When Cu2Sb-type MnAlGe (P4/nmm) (+1% biaxial strain in the (110) plane) is calculated with rev-vdW-DF2, the atomic volume is 15.0 Å3/atom. Measurements on unstrained MnAlGe (P4/nmm) find a volume of 15.15 Å³/atom (diffraction).
We ran LDA on Cs$_2$OsO$_2$F$_4$ (No. 12) and found that its atomic volume is 16.6 Å3/atom.
When CsAlO2 (I41/amd) is calculated with PBEsol, the atomic volume is 16.7 Å3/atom. In experiments on CsAlO2 (Fd-3m), the volume is 16.60 Å³/atom (diffraction).
When ScBiO$_3$ (No. 9) is calculated with PET-OMat-S (machine-learned potential), the atomic volume is 14.1 Å3/atom. In the lab, ScBiO3 (C2) shows a volume of 13.73 Å³/atom (diffraction).
When Cu2SiSe3 (Imm2) is calculated with r2SCAN, the atomic volume is 20.7 Å3/atom.
We ran r2SCAN+rVV10 on H$_4$GeNCl$_3$ (No. 146) (under 2 GPa) and found that its atomic volume is 15.2 Å3/atom.
We ran r2SCAN on TaNb$_2$P$_3$ (No. 109) and found that its atomic volume is 15.9 Å3/atom.
We ran PBEsol on RuLaBa$_2$O$_6$ (R$\bar{3}$) (under biaxial strain of +1.5% in the (0001) plane) (remark: not the ground state) and found that its atomic volume is 15.5 Å3/atom. As measured, unstrained RuLaBa2O6 (P-1) has a volume of 15.59 Å³/atom (diffraction).
We ran B1WC on RbK₂ScBr₆ (R3) and found that its atomic volume is 37.3 Å3/atom.
When dialuminum triselenide (Al$_2$Se$_3$) (No. 9) is calculated with r2SCAN, the atomic volume is 25.3 Å3/atom. Experiment gives Al2Se3 (Cc) a volume of 24.63 Å³/atom (diffraction).
We ran HSE06 on Co$_4$Si (No. 87) and found that its atomic volume is 11.4 Å3/atom.
We ran PBEsol on LaScNi$_2$Ga$_2$ (No. 12) and found that its atomic volume is 17.8 Å3/atom.
We ran PBEsol on ordered ZrTa$_{0.5}$Nb$_{2.5}$Se$_6$ (No. 1) and found that its atomic volume is 23.0 Å3/atom.
When NbCo$_3$Si$_4$ (No. 146) is calculated with HSE06, the atomic volume is 12.1 Å3/atom.
We ran PBEsol on BaSr2Ca3Si2Cl4 (C2) (remark: doubtful: it relaxed to a cell whose proportions differ from the given one's by over 8%) and found that its atomic volume is 28.5 Å3/atom.
When CsLiPtF$_6$ (No. 149) is calculated with r2SCAN, the atomic volume is 17.8 Å3/atom.
We ran PBEsol on V$_3$Zn (No. 123) and found that its atomic volume is 13.1 Å3/atom.
When Al$_4$As$_3$Bi (No. 215) is calculated with GAM, the atomic volume is 26.5 Å3/atom.
We ran PET-OMAD-S (machine-learned potential) on Al$_5$C$_3$N (No. 186) (ε_[11$\bar{2}$0] = +0.5%, uniaxial) and found that its atomic volume is 11.4 Å3/atom. In the lab, unstrained Al5C3N (P63mc) shows a volume of 11.22 Å³/atom (diffraction).
When Pb$_5$SnS$_4$Se$_2$ (No. 164) is calculated with r2SCAN, the atomic volume is 27.2 Å3/atom.
We ran PBEsol on LuTi$_2$InC (No. 123) and found that its atomic volume is 16.7 Å3/atom.
When NiAgIn$_4$ (No. 123) is calculated with SevenNet-l3i5 (machine-learned potential), the atomic volume is 22.9 Å3/atom.
We ran LDA on gallium monosulfide (GaS) (No. 160) (+3% (0001) biaxial strain) and found that its atomic volume is 21.5 Å3/atom. As measured, unstrained GaS (P63/mmc) has a volume of 21.57 Å³/atom (diffraction).
When BaSiN$_2$ (No. 122) (+2.4% (110) biaxial strain) is calculated with r2SCAN, the atomic volume is 14.7 Å3/atom. As measured, unstrained BaSiN2 (Cmce) has a volume of 15.09 Å³/atom (150 K, diffraction).